At the DFT (PBE) level, SnCo2O4 in #74 (at the lattice parameters of Co2RuO4) shows a calculated band gap of 0.0 eV.

According to GFN1-xTB (tight binding), ordered WS1.75Se0.25 in #6 ((001) in-plane biaxial strain of -2.4%) has a volume of 17 Å³ per atom.

According to PBE+U, TiMn3Cs2F12 in #166 has an energy of formation of -3.2 eV per atom.

In the lab, YTaO4 (C2/c) shows a highest zone-centre phonon of 825 cm⁻¹ (powder, Raman at room temperature). At the DFT-LDA level, yttrium tantalate in #115 (remark: without LO-TO splitting) shows a top optical phonon of 682 cm⁻¹.

According to DFT (PBE), NbSr3LiO6 in #167 has a bulk modulus of 91 GPa.

Experimentally, InS (Pnnm) has a highest zone-centre phonon of 317.6 cm⁻¹ (single crystal, 300 K, Raman scattering). At the DFT-LDA level, indium monosulfide in #12 (remark: without LO-TO splitting) shows a top optical phonon of 299 cm⁻¹.

At the DFT (PBEsol) level, NbVLi2S6 in #146 shows a calculated band gap of 0.5 eV.

At the DFT (PBE) level, vacancy-ordered double perovskite cesium hexachlorotitanate shows a mean electron mass of 3.43 electron masses.

At the r2SCAN meta-GGA level, AlBiLa2O6 in #123 shows a volume of 14 Å³ per atom.

According to DFT (PBEsol), GeSi3 in R3 has a lattice constant a of 6.690 Å, a lattice constant c of 19.15 Å, a density of 3.159 g/cm³ and a mean distance to the nearest neighbour of 2.360 Å.

According to PET-OMat-S (machine-learned potential), a free-standing 2D crystal of lead iodide (remark: without LO-TO splitting) has a top optical phonon of 115 cm⁻¹.

At the rev-vdW-DF2 level, TiSnTe4 in P2/m shows a density of 6.277 g/cm³, a mean distance to the nearest neighbour of 2.809 Å, a lattice constant a of 6.299 Å, a lattice constant b of 3.876 Å, a lattice constant c of 7.346 Å and a β of the conventional cell of 93.08 °.

According to r2SCAN meta-GGA, Al3PAs2 in #156 has a lowest optical phonon at the zone centre (negative if imaginary) of 73.21 cm⁻¹, a mean electronic relative permittivity of 7.896, a long-wavelength refractive index (mean over directions) of 2.810 and a birefringence (extraordinary less ordinary index) of 0.002.

According to DFT-LDA, MoNbTaSi6 in #3 has a density of states within about 0.2 eV of the Fermi level of 0.317 states/eV per atom.

According to DFT (PBE), B2Al2Sb3As in #160 has a density of states within about 0.2 eV of the Fermi level of 0.087 states/eV per atom.

At the HSE06@PBE level, GeZrO3 in #38 (at the lattice parameters of GeSnO3) shows a calculated band gap of 3.5 eV.